formula & space group & system & theory & remark & result & observed \\
\hline
Tl2Na3Br5 & No. 12 & (100) slab, 6.3 Å slab & DFT (PBEsol) & - & γ_surf 0.24 J/m2 & - \\
In3YLa2Te6 & No. 12 & (010) slab, 6.7 Å slab & HSE06 hybrid DFT & - & ionisation energy 3.85 eV & - \\
SnAgY & No. 186 & - & SevenNet-0 (machine-learned potential) & - & formation energy per atom -0.64 eV per atom & - \\
Cu & R-3m & (10-11) surface, 10.8 Å film & r2SCAN+D3(BJ) & - & γ_surf 2.20 J/m2 & Cu (fcc, Fm-3m): mean surface energy = 1.7 J/m² \\
Ru2CeP2 & No. 139 & neutral point defect Va_Ce, 25-site supercell & HSE06 hybrid DFT & - & electronic DOS in a window of about ±0.4 eV centered on the Fermi energy 0.288 states/eV per atom; degree of spin polarisation around EF 0.87 %; total magnetization of the cell 3.656 Bohr magnetons; largest local magnetic moment (spin contribution) 0.945 Bohr magnetons & - \\
BiSbSe2Te & No. 11 & freestanding sheet, 1L & HSE06+D3 & - & calculated min. direct gap 1.629 eV & bulk BiSbSe2Te (tetradymite solid solution, R-3m): band gap = 0.3 eV (77 K, scanning tunneling spectroscopy) \\
AlGa3N3As & No. 8 & point defect Zn_Al (site 1 of 2), on 1 of 4 sublattice sites & HISS & - & electronic DOS in a window of about ±0.4 eV centered on the Fermi energy 0.040 states/eV per atom & - \\
D019 WIr3 & P63/mmc & Ge substituting for W, 1 in 6 & vdW-DF & doubtful: it includes the strain energy of another functional's geometry & substitution energy 1.34 eV & - \\